Computed values

According to HSE, Mg5InRhSn11O30 (Cm, #8) has a computed band gap in the presence of spin-orbit coupling of 2.04 eV, a density ρ of 5.66 g/cc and an energy relative to competing phases of 63 meV per atom.
At the r²SCAN level, beryllium selenide (R3m, #160) shows a compression modulus of 79 GPa. Experiment gives BeSe (F-43m) a bulk modulus of 92.2 GPa.
At the r2SCAN+rVV10 level, CsRbBeSiTe4 (C2, #5) shows a magnetization M of 0.0 μB per atom.
At the r²SCAN level, the (110) surface of La3Bi5O12 (I-43m) shows a surface energy γ of 0.8 J/m².
According to HSE, La3ScO6 (R-3) has a cell volume per atom of 16 Å³/atom.
At the r²SCAN level, PbY8Sc7O16(O2)8 (Pm, #6) shows a magnetization M of 0.0 μB per atom.
According to a learned potential, on slabs that it relaxed and DFT didn't, Sc3AsTe (Pnma, #62) has an average surface energy of the equilibrium crystal shape from slabs relaxed with a machine-learned potential rather than DFT of 1.19 J/m², a surface area share of the dominant form in the equilibrium morphology (slabs relaxed by ML potential, not DFT) of 24 %, a flatness of the equilibrium crystal shape from slabs relaxed with a machine-learning potential rather than DFT of 1.12, an equilibrium crystal shape (ECS) elongation from MLFF-relaxed slabs without DFT relaxation of 1.03 and an ECS sphericity from MLFF-relaxed slabs without DFT relaxation of 0.96.
At the r2SCAN+rVV10 level, a (1 0 -1) slab of Ca6Ag2SnTe3 (C2/m, #12) shows a surface energy γ of 0.5 J/m².
At the r2SCAN+rVV10 level, Sr2GaS3 (C2/m) shows a compression modulus of 46 GPa.
According to HSE, CsAlSi3As4 (P2, #3) has a computed band gap of 1.7 eV.
At the r²SCAN level, Tc2CoRu (Cmcm, #63) shows a formation energy from the elements of 0.0 eV per atom.
At the HSE level, AgGaV2O7 (P2_1/c, #14) shows a formation energy from the elements of -2.0 eV per atom.
According to r2SCAN+rVV10, GaC5NH5I3 (P-1, #2) has a cell volume per atom of 18 Å³/atom. Measurements on it find a volume of 18.78 Å³/atom (123 K, diffraction).
At the HSE level, PbSb (Cmcm, #63) shows a computed band gap of 0.0 eV. Experiment gives PbSb (phase not stated) a band gap of 0 eV (a metal, no gap).
According to r2SCAN+U, orthorhombic perovskite lanthanum gallate has a cell volume per atom of 12 Å³/atom. Measurements on it find a volume of 11.74 Å³/atom (diffraction).
At the r²SCAN level, La8Gd8Al16O47 (Pm, #6) shows a rigidity modulus of 119 GPa and a Young's modulus of elasticity of 295 GPa.
According to HSE, ordered In0.5Al0.5F2 (P4/mbm, #127) has a formation energy from the elements of -3.0 eV per atom.
According to r²SCAN, Na4Al3Ge3O12(OH) (R3c, #161) has a compression modulus of 54 GPa.
At the r²SCAN level, a (10-12) slab of Pt3CuSn4 (P-3m1, #164) shows a surface energy γ of 1.1 J/m².
At the r²SCAN level, L12 Fe3Pt shows a density ρ of 11.46 g/cc, an energy relative to competing phases of 52 meV per atom, a cohesive energy per atom of 5.07 eV per atom and an electronic DOS g(EF) of 0.93 per eV per atom.
According to r2SCAN+rVV10, Ac2CoSi (P6_3/mmc, #194) has a formation energy from the elements of -0.3 eV per atom.
According to r2SCAN+rVV10, Cs2AgI3 (Pnma) has a formation energy from the elements of -1.3 eV per atom.
At the r²SCAN level, Mg5InGa6Al3Te20 (C2) shows a formation energy from the elements of -0.6 eV per atom.
At the GGA-PBEsol level, rutile-type chromium dioxide (face: (0 0 1)) (remark: with most of the surface rearranged) shows a {001} Wulff area fraction of 4 %.
According to LDA, LaCu4P2 (R-3m) has a magnetization M of 0.0 μB per atom.
At the r2SCAN+rVV10 level, Rb4LiSc2CuP4 (Pmm2, #25) shows a density ρ of 2.78 g/cc, an energy relative to competing phases of 298 meV per atom and a cohesive energy per atom of 3.23 eV per atom.
According to r²SCAN, Sc2Hf2N3F2 (R-3m, #166) has a magnetization M of 0.0 μB per atom.
According to r²SCAN, LiZnGaAs2 (P-4m2, #115) has a rigidity modulus of 45 GPa and a Young's modulus of elasticity of 110 GPa.
According to r²SCAN, Zr4Ti5N10 (P-1) has a cell volume per atom of 11 Å³/atom.
At the r²SCAN level, ZrCu5 (F-43m) shows a formation energy from the elements of -0.1 eV per atom.
At the r²SCAN level, La2YO3 (P-3m1, #164) shows a density ρ of 7.19 g/cc, an energy relative to competing phases of 65 meV per atom, a cohesive energy per atom of 6.50 eV per atom and an electronic DOS g(EF) of 0.48 per eV per atom.
At the r2SCAN+rVV10 level, Sr3MgCdAs2Se2 (R3m, #160) shows a formation energy from the elements of -1.6 eV per atom.